* CSe2 (Pnma): rev-vdW-DF2 mean atomic volume 28.6 A^3/atom
* ScLaMgO4 (Aem2): r2SCAN meta-GGA mean atomic volume 12.6 A^3/atom
* CdI2-type hafnium disulfide, -2% uniaxial strain along [0001]: vdW-DF-C09 mean atomic volume 21.1 A^3/atom
* Rh2BaS6 (P-31m): PET-OMAD-S (machine-learned potential) mean atomic volume 20.6 A^3/atom
* BiRuBa2O6 (Fm-3m): HSE06 hybrid DFT (remark: not the ground state) mean atomic volume 15.1 A^3/atom; vs experiment: BiRuBa2O6 (Cmcm): volume = 15.85 Å³/atom (293 K, diffraction)
* ordered MgSe0.125Te0.875 (Pmm2): r2SCAN meta-GGA mean atomic volume 32.8 A^3/atom
* Al8NiCoRh6 (I4/mmm): r²SCAN+rVV10 mean atomic volume 12.7 A^3/atom
* Y2SO6 (I-42m): HSE06 hybrid DFT mean atomic volume 12.6 A^3/atom
* NiPd2CoSi4 (Pm): r2SCAN meta-GGA mean atomic volume 13.3 A^3/atom
* Zn2Cd4S3Te3 (Cm), +1% biaxial strain in the (001) plane: r2SCAN meta-GGA mean atomic volume 28.1 A^3/atom
* Zn2InSb2 (I4/mmm): r2SCAN meta-GGA mean atomic volume 25.4 A^3/atom
* Hg2Au2Ca3Sb4 (P-3m1): MACE-MPA-0 (machine-learned potential) mean atomic volume 27.6 A^3/atom